First-principles data

formula & symmetry & system & functional & result & expt. \\
\hline
rock-salt InSb & - & under biaxial strain of +1.5% in the (001) plane & LDA & atomic volume 27.0 Å3/atom & unstrained InSb (F-43m): volume = 33.98 Å³/atom (diffraction) \\
θ-Ga$_{2}$Cu & - & - & LDA & DOS near E$_{F}$ (about ±0.2 eV) 0.250 states/eV per atom; mean Fermi velocity ⟨v$_{F}$⟩ 10.88 10⁵ m/s & - \\
In2SeS & P-6m2 & - & PET-OMat-S+D3(BJ) (machine-learned potential) & G$_{H}$ 16.22 GPa; isotropic Young's modulus in the Voigt–Reuss–Hill (VRH) scheme 41.49 GPa; single-crystal elastic constant C11 70.79 GPa; single-crystal elastic constant C12 27.12 GPa; single-crystal elastic constant C13 13.68 GPa; single-crystal elastic constant C33 43.53 GPa & - \\
RbCsTeI$_{6}$ & F$\bar{4}$3m & - & PET-OMat-S (machine-learned potential) & atomic volume 48.4 Å3/atom & - \\
In$_{2}$Sc$_{3}$N$_{5}$ & I4/mmm & - & PBE & bulk modulus B$_{0}$ 181 GPa & - \\
RuMg$_{2}$O$_{4}$ & Cmce & - & revPBE & DOS near E$_{F}$ (about ±0.4 eV) 0.431 states/eV per atom; DOS spin polarization near E$_{F}$ -73.31 %; largest on-site spin moment 1.401 Bohr magnetons & - \\
NiSe & P4$_{2}$/mmc & - & WC & DOS near E$_{F}$ (about ±0.2 eV) 0.385 states/eV per atom; mean Fermi velocity ⟨v$_{F}$⟩ 2.500 10⁵ m/s & - \\
Na2MnGeS4 & I-42m & -3.6% biaxial strain in the (110) plane & PBEsol & largest on-site spin moment 4.011 Bohr magnetons; elastic strain energy 14.24 meV per atom; avg. in-plane stress (+ = tension) -3.179 GPa & - \\